First-principles data

| Compound | Space group | Case | Functional | Calculated electronic band gap [eV] | measured |
|---|---|---|---|---|---|
| PdPtSi2 | Pmc2_1 | (010) facet, 18.0 Å thick | RPBE | 0.00 | - |
| TiGeO4 | Cmmm | (010) surface, 9.8 Å film | DFT-PBE | 0.76 | - |
| CGe4Si3 | Cm | (010) facet, 3.8 Å thick | DFT-PBEsol | 0.48 | - |
| ordered Ga0.5Al0.5N | - | thin (11-20)-oriented layer, with a thickness of about 8 Å | DFT-r2SCAN | 2.60 | - |
| tetragonal dimanganese arsenide | P4/nmm | - | DFT-PBEsol | 0.00 | - |
| AlGaO3 | R3c | - | DFT-HSE06 | 5.77 | AlGaO3 (alloy, R-3c): band gap = 6.45 eV (film, XPS energy-loss onset) |
| Si2Sn | C2/m | - | DFT-PBE | 0.27 | - |
| As2Te3 (arsenic telluride) | - | two-dimensional (2D) nanosheet | HSE06@PBE | 1.26 | - |
| AlSc2 | P6_3/mmc | - | DFT (LDA) | 0.00 | - |
| MoTaW | Fmm2 | (100) facet, 7.9 Å thick | DFT-PBE | 0.00 | - |
| epsilon-indium monoselenide | P-6m2 | - | PBE+D3(BJ) | 0.32 | band gap = 1.31 eV (4 K, near-band-edge photoluminescence peak) |
| NbW | Cmme | (010) facet, 4.6 Å thick | DFT-PBEsol | 0.00 | - |